* orthorhombic K2AuBi (Cmcm), zinc-for-gold substitution, dopant: Zn, 25%: r2SCAN a 10.69 Å, unit-cell edge length b 8.251 Å, unit-cell edge length c 6.389 Å, ⟨d⟩ from the doped site to its 2 NNs 2.686 Å, ΔV_atom/V_atom -0.789 %
* NbVW2 (F-43m): HSE06 average DOS within approximately ±0.4 eV of the Fermi level 0.748 states/eV per atom
* orthorhombic Ir5Al6 (Immm): r2SCAN average DOS within approximately ±0.4 eV of the Fermi level 0.241 states/eV per atom
* tetragonal La4Sc (I4/mmm), (101) surface, 7.2 Å thick layer: PBEsol work function 2.9 eV
* hexagonal Zr6RuTe2 (P-62m): HSE06 bulk modulus B 125 GPa
* Sr2Nb2O7 (C2/m): PBEsol volume per atom 18 A^3/atom [measured: Sr2Nb2O7 (Cmc21): volume = 13.58 Å³/atom (diffraction)]
* η-Ti4Ni2O, nitrogen-for-oxygen substitution, substitution level 1/4: r2SCAN a 11.28 Å, ⟨d⟩ from the doped site to its 6 NNs 2.075 Å, ΔV_atom/V_atom -0.012 %
* hexagonal TaV3Te8 (P-6m2), neutral vanadium self-interstitial, cell size N_atoms = 36: rVV10 largest host-atom relaxation distance 0.102 Å
* tetragonal SrZrPt2 (P4/mmm), (110) surface, 4.8 Å thick layer: HISS work function 2.9 eV
* orthorhombic Hf2TiNi2 (Immm): HSE06 (remark: doubtful: it includes the strain energy of another functional's geometry) formation enthalpy -0.3 eV per atom
* tetragonal Sr2Zn4AlGe3 (P-4m2), neutral interstitial boron, cell size N_atoms = 30: r²SCAN+D3(BJ) average DOS within approximately ±0.4 eV of the Fermi level 0.209 states/eV per atom
* rhombohedral Sc8SnGe3Se4 (R-3m): LDA (remark: doubtful: it includes the strain energy of another functional's geometry) formation enthalpy -1.3 eV per atom
* tetragonal Ti3WCo2 (P4/mmm): PBEsol+SOC calculated electronic band gap 0.0 eV
* tetragonal NiAl2Ru2 (P4/m): MS-PBEl volume per atom 13 A^3/atom
* vacancy-ordered double perovskite Rb2PdBr6 (Fm-3m): r2SCAN volume per atom 32 A^3/atom [measured: volume = 27.94 Å³/atom (diffraction)]
* orthorhombic In3Ga5P8 (Fmm2): r2SCAN calculated largest E_g near the Fermi energy 1.635 eV, calculated E_gap (HOMO-LUMO) 1.635 eV
* cubic K2MnH6 (Fm-3m), (110) surface, 8.6 Å thick layer: MS0 electron affinity χ 2.8 eV
* tetragonal InAl2NP2 (I-4m2), neutral interstitial lithium, cell size N_atoms = 30: PBEsol calculated largest E_g near the Fermi energy 0.247 eV, calculated E_gap (HOMO-LUMO) 0.000 eV
* orthorhombic TaPt2 (Immm), (110) surface, 11.4 Å thick layer: PBEsol average DOS within approximately ±0.2 eV of the Fermi level 0.497 states/eV per atom
* LaAu2GaSn (P4/nmm), (100) surface, 4.5 Å film: HSE06 average DOS within approximately ±0.2 eV of the Fermi level 0.484 states/eV per atom
* monoclinic SrBiO2Cl (P21/m), (010) surface, 4.2 Å thick layer: PBEsol ionisation energy 5.8 eV
* orthorhombic TiAl2 (Pmmn): r2SCAN volume per atom 16 A^3/atom [measured: TiAl2 (Cmmm): volume = 16.09 Å³/atom (diffraction)]
* rhombohedral CoNi2Cu (R-3m), (11-20) surface, 7.4 Å thick layer: r2SCAN total magnetic moment per atom 0.8 Bohr magnetons per atom
* tetragonal Cs2ZnSnTe4 (I-42m), gallium-for-tin substitution, substitution level 1/4: PET-OMat-S (machine-learned potential) substitution energy 0.1 eV